Calculations on nickel rhodium fluoride (NiRhF₆) (space group P3̄1c, trigonal) with DFT-PBEsol yield a volume of 11.3 Å³ per atom.
Calculations on Sc₆BC (space group P2/m, monoclinic) with DFT-PBEsol yield a volume of 19.7 Å³ per atom.
As measured, unstrained V (Im-3m) has a volume of 13.86 Å³/atom (diffraction). With DFT (LDA), we obtain for V (space group Im-3m) (+2.25% uniaxial strain along [111]) a volume of 12.6 Å³ per atom.
With DFT (r2SCAN), we obtain for hafnium nitride (Hf₄N) (space group Cmce, orthorhombic) (at 7.5 GPa) a volume of 17.5 Å³ per atom.
Calculations on IrBiS (space group P213) (-3.6% uniaxial strain along [001]) with PET-OMat-S (machine-learned potential) yield a volume of 19.6 Å³ per atom.
With r²SCAN-L, we obtain for the Hf-Zn-Bi compound HfZnBi (space group I4/mmm, tetragonal) a volume of 22.7 Å³ per atom.
With PET-OMat-S (machine-learned potential), we obtain for TiW2Mo4Al (space group R3m) (-1% uniaxial strain along [0001]) a volume of 15.7 Å³ per atom.
Calculations on InScY₂Na₄Te₈ (space group C2/m, monoclinic) with DFT (r2SCAN) yield a volume of 30.8 Å³ per atom.
Calculations on scandium indium aluminum nitride (Sc₃In₂Al₂N₇) (space group R3m, rhombohedral) with r²SCAN+D3(BJ)-ATM yield a volume of 10.8 Å³ per atom.
With MACE-MPA-0 (machine-learned potential), we obtain for titanium vanadium molybdenum oxide (TiV₂MoO₆) (space group R3, rhombohedral) (remark: doubtful: it relaxed to a cell whose proportions differ from the given one's by over 8%) a volume of 11.3 Å³ per atom.
With PET-OMat-S (machine-learned potential), we obtain for the La-Au-Cd-Ga compound LaAu₂CdGa₂ (space group P3̄m1, trigonal) a volume of 21.6 Å³ per atom.
Calculations on the La-Pt-Ga compound LaPtGa₂ (space group Cmmm, orthorhombic) (-1.5% biaxial strain in the (010) plane) with PET-OMat-S (machine-learned potential) yield a volume of 21.3 Å³ per atom.
Calculations on vanadium carbide (V₃C) (space group Cmcm, orthorhombic) with PET-OMAD-S (machine-learned potential) yield a volume of 10.5 Å³ per atom.
Calculations on InZnSbSe (space group R3m, rhombohedral) with rMS-RPBEl yield a volume of 30.0 Å³ per atom.
Calculations on TlSe-type GaInSe₂ (+0.8% uniaxial strain along [110]) with hybrid DFT (HSE06) yield a volume of 26.4 Å³ per atom.
Calculations on the Fe-Co-Ni compound Fe₄CoNi₃ (space group Fmm2, orthorhombic) with SevenNet-l3i5 (machine-learned potential) (remark: not the ground state) yield a volume of 10.9 Å³ per atom.